Computed values

SnHfS3Te (space group P3m1) | HSE06 hybrid DFT | theoretical band gap 0.00 eV
magnesium methanide (space group Fm-3m), -2.25% biaxial strain in the (001) plane | PBEsol+D3(BJ) | electron effective mass 0.25 m_e
rhombohedral bismuth iron oxide (space group R3c), +3.6% shear strain between [1-100] and [11-20] | DFT (PBEsol) | magnetic moment 0.00 μB/atom [measured: BiFeO3 (perovskite): saturation moment per atom = 0.01 μB (in a saturating field, 5 K, weak ferromagnetism of canted antiferromagnet, epitaxial film, SQUID magnetometry)]
B2 Hf3 N1 (space group P-3m1) | r2SCAN meta-GGA | theoretical band gap 0.00 eV
β-Si3N4 (space group P63/m) | GFN1-xTB (tight binding) | hole mass (harmonic mean over directions) 1.693 m_e
C2 Mn2 Y1 (space group I4/mmm), no spin | DFT (PBEsol) | lattice constant a 3.423 Å | lattice constant c 9.658 Å | density 6.540 g/cm³ | mean distance to the nearest neighbour 2.119 Å
Mo1 Ni7 (space group Fm-3m) | SevenNet-0 (machine-learned potential) | bulk modulus 210 GPa
B2 scandium monoantimonide | PET-OMat-S (machine-learned potential) | formation energy -0.59 eV/atom [measured: ScSb (Fm-3m): formation enthalpy = -1.161 eV/atom (298 K, direct synthesis calorimetry)]
Li3YBi2 (space group P-3m1) | DFT (PBEsol) | volume 21.9 Å³/atom
Ni2 Ru3 (space group R-3m), on the lattice of Co3Ni2 | DFT (PBEsol) | density of states within about 0.2 eV of the Fermi level 1.225 states/eV per atom | spin polarisation near the Fermi level -5.98 % | largest spin moment on one atom 0.106 μB
Y3Ga2PbGe (space group Cm) | r2SCAN meta-GGA | density 6.821 g/cm³ | mean distance to the nearest neighbour 2.743 Å | lattice constant a 11.07 Å | lattice constant b 4.253 Å | lattice constant c 7.772 Å | β of the conventional cell 114.1 °
bismuth sulphide (space group Pccn) | r2SCAN meta-GGA | lattice constant a 5.620 Å | lattice constant b 15.75 Å | lattice constant c 6.614 Å | density 5.832 g/cm³ | mean distance to the nearest neighbour 2.595 Å | shortest distance from Bi to its first shell of neighbours 2.581 Å [measured: Bi2S3 (bismuthinite, Pnma): density = 6.78 g/cm³]
Al5 C4 Zr1 (space group P3m1) | MS1 | volume 12.7 Å³/atom
Ge3 Pb1 S1 Se3 (space group Cm) | PET-OMat-S (machine-learned potential) | volume 25.1 Å³/atom
Co1 Hf1 In1 Pd1 (space group P-43m) | BEEF-vdW (remark: doubtful) | density of states within about 0.4 eV of the Fermi level 0.620 states/eV per atom | largest spin moment on one atom 1.036 μB
Au2 Mg2 Pb2 Sr1 (space group R-3m) | DFT (PBEsol) | formation energy -0.42 eV/atom
CH2ClI (space group Pna21), -1% biaxial strain in the (001) plane | HSE06+D3(BJ) | electron effective mass 1.24 m_e
Co1 Ir1 Mn1 Pb1 (space group F-43m), on the lattice of MnIrCoGe | r2SCAN meta-GGA | elastic Debye temperature 337.0 K
Mg3Al2O6 (space group R3m) | HSEsol | theoretical smallest direct gap 5.506 eV | hole mass (harmonic mean over directions) 2.685 m_e
W2Ru3IrCo2 (space group Pmm2) | r2SCAN meta-GGA | formation energy -0.02 eV/atom
Ag1 Al1 (space group Cmmm) | DFT-LDA (remark: doubtful) | density of states within about 0.2 eV of the Fermi level 0.339 states/eV per atom
Hf5Ru4Co (space group P4/mmm) | HSE06 hybrid DFT | theoretical band gap 0.00 eV
H8Zn3P2O12 (space group P21/c) | TPSSh | theoretical smallest direct gap 5.535 eV
MgHg2Be2S5 (space group I-4m2) | DFT (PBEsol) | theoretical band gap 1.27 eV
Al1 Cu2 Fe4 Hf4 In3 Rh2 (space group Fmm2) | HSE12s (remark: not the ground state) | magnetic moment 0.69 μB/atom
ordered AlAs0.8Sb0.2 (space group I-4), +0.75% uniaxial strain along [001] | DFT (PBEsol) | hole mass (harmonic mean over directions) 0.234 m_e | energy relative to the unstrained cell 0.272 meV/atom | uniaxial stress, positive in tension 0.511 GPa
epsilon-dititanium nitride, +1.2% biaxial strain in the (100) plane | r2SCAN meta-GGA | lattice constant c 3.059 Å | density 4.890 g/cm³ | mean distance to the nearest neighbour 2.076 Å | shortest distance from N to its first shell of neighbours 2.076 Å | longest distance from N to its first shell of neighbours 2.085 Å | strain normal to the (100) plane -1.143 % [measured: unstrained Ti2N (P42/mnm): density = 4.91 g/cm³ (X-ray density); unstrained Ti2N (rutile, P42/mnm): a = 4.945, c = 3.034 Å]
ordered LaP0.5As0.5 (space group P4/mmm) | MACE-MPA-0 (machine-learned potential) | formation energy -1.57 eV/atom
Al1 In2 Se4 (space group I-4) | DFT (PBEsol) | volume 28.2 Å³/atom
Al1 Mo4 Ru5 (space group P4/mmm) | DFT (PBEsol) | density of states within about 0.2 eV of the Fermi level 0.947 states/eV per atom
Ni4 Pt1 Ru1 Si6 (space group Pmm2) | optB88-vdW | formation energy -0.39 eV/atom
Ge5 Si5 Sn4 (space group R3m), +1% biaxial strain in the (0001) plane | PET-OMat-S (machine-learned potential) | energy relative to the unstrained cell 1.992 meV/atom | mean in-plane stress, positive in tension 1.215 GPa